Calculated properties

CuAu2 (No. 129) | HSE (remark: without LO-TO splitting) | highest Γ-point phonon frequency 201 cm⁻¹
Al3Ga5TeSe7 (No. 156) | rVV10 | formation energy -0.58 eV atom⁻¹
rhombohedral NbKO3 (No. 160), under uniaxial strain of +1.5% in the [1-100] direction | r²SCAN | strain energy per atom 1.036 meV per atom | axial stress under uniaxial loading (tensile positive) 1.672 GPa
RuMoTi2 (No. 225) | LDA (remark: without LO-TO splitting) | highest Γ-point phonon frequency 279 cm⁻¹
CuSc3N2S2 (P-4m2), on the lattice of CuIn3N2S2 | MACE-MPA-0 (machine-learned potential) (remark: without LO-TO splitting) | highest Γ-point phonon frequency 506 cm⁻¹
ZnHfN2 (I-42d) | GGA-PBEsol | average volume per atom 13.3 Å³/atom
Mo3Ta2 (No. 139) | EAM (force field) | elastic stiffness constant C44 101.3 GPa | Poisson's ratio (Hill) 0.318 | longitudinal wave velocity of the polycrystalline aggregate 5.206 km s⁻¹ | speed of sound (shear waves, polycrystal) 2.692 km s⁻¹ | θ_D from elastic constants 352.7 K
Ga3BP4 (No. 38) | LDA (remark: doubtful: it includes the strain energy of another functional's geometry) | formation energy -0.23 eV atom⁻¹
HfBa2Se4 (No. 139) | MACE-MPA-0 (machine-learned potential) (remark: without LO-TO splitting) | highest Γ-point phonon frequency 202 cm⁻¹
Ni5Ta (No. 189), under uniaxial strain of -3% in the [0001] direction | MACE-MPA-0 (machine-learned potential) | strain energy per atom 9.693 meV per atom | axial stress under uniaxial loading (tensile positive) -8.764 GPa
Ni6Lu2YCa3 (No. 65), in the unit cell of Ca3YLu2Rh6 | GGA-PBEsol | density of electronic states g(E) within roughly 0.4 eV on either side of the Fermi level 0.597 states/eV per atom
Be4SO3 (No. 38) | MACE-MPA-0 (machine-learned potential) | arithmetic mean of the Voigt and Reuss shear moduli 89.29 GPa | polycrystalline Young's modulus (Hill) 223.9 GPa | maximum zone-centre vibrational frequency of the computational cell 809.8 cm⁻¹ | mixing energy relative to BeO and BeS in the P42/mnm structure 226.9 meV per atom | Poisson's ratio (Hill) 0.254 | longitudinal wave velocity of the polycrystalline aggregate 9.985 km s⁻¹
Sm2ZnAl (P4/mmm), on the lattice of Sm2ZnIn | PBEsol+SOC | density of electronic states g(E) within roughly 0.2 eV on either side of the Fermi level 4.407 states/eV per atom | maximum spin magnetic moment on a single atom 5.461 μB | largest absolute orbital contribution to an atom's magnetic moment 1.693 μB
Sn2Ni (No. 225) | LDA (remark: without LO-TO splitting) | highest Γ-point phonon frequency 170 cm⁻¹
Sn2Ag4Se3STe2 (No. 1) | MACE-MPA-0+D3(BJ) (machine-learned potential) | formation energy -0.17 eV atom⁻¹
Ag3CuNi (No. 8) | GGA-PBEsol | average volume per atom 14.3 Å³/atom
K2RbCsBr4 (No. 10), in the unit cell of CsRbK2Cl4 | AM05 | calculated band-gap energy 4.66 eV
InNdOSe2 (No. 129), under 1.5 GPa | GGA-PBEsol | calculated band-gap energy 0.00 eV
ordered Ga0.5In0.5Se (No. 160) | vdW-DF-cx | lowest zone-center optical phonon frequency (negative if imaginary) 67.96 cm⁻¹
BeSr3N2O (No. 123) | PET-OMAD-S (machine-learned potential) | average volume per atom 16.8 Å³/atom
AlYCO (No. 166) | MACE-MPA-0 (machine-learned potential) | B_0 156 GPa
Ga5CoLa (No. 123) | PET-OMat-S (machine-learned potential) | arithmetic mean of the Voigt and Reuss shear moduli 53.31 GPa | polycrystalline Young's modulus (Hill) 129.2 GPa | elastic stiffness constant C11 150.8 GPa | elastic stiffness constant C12 24.76 GPa | elastic stiffness constant C13 44.60 GPa | elastic stiffness constant C33 144.8 GPa
ZnBa2 (No. 140) | r²SCAN | average volume per atom 43.6 Å³/atom
Mg2Ga2Se3Te2 (P-3m1) | r2SCAN+D3(BJ) | electron effective mass m* 0.28 m_0
LaInO3 (P63/mmc) | r²SCAN | average volume per atom 15.7 Å³/atom; vs lab value: LaInO3 (Pnma): volume = 13.97 Å³/atom (295 K, diffraction)
Li2Tl2STe3 (C2), -0.5% biaxial strain in the (001) plane | MACE-MPA-0 (machine-learned potential) (remark: without LO-TO splitting) | highest Γ-point phonon frequency 346 cm⁻¹
WTiSi2O8 (No. 44) | SOGGA (remark: doubtful: the cell and its end members may not have kept one structure) | mixing energy relative to WSiO4 and TiSiO4 in the I41md structure -6.867 meV per atom
Co4Fe3Ge (No. 123), under 4 GPa | HLE17 | calculated band-gap energy 0.00 eV
HfSbBi (P4/nmm) | GGA-PBEsol | density of electronic states g(E) within roughly 0.4 eV on either side of the Fermi level 0.347 states/eV per atom | maximum zone-centre vibrational frequency of the computational cell 172.1 cm⁻¹
Zn2HgSTe2 (No. 119) | HSE | average volume per atom 27.6 Å³/atom
Ga3InAsSb3 (No. 8), under 3 GPa | HSE | average volume per atom 22.2 Å³/atom
YHOSe (No. 11), (001) in-plane biaxial strain of -3% | GGA-PBEsol | lowest zone-center optical phonon frequency (negative if imaginary) 89.48 cm⁻¹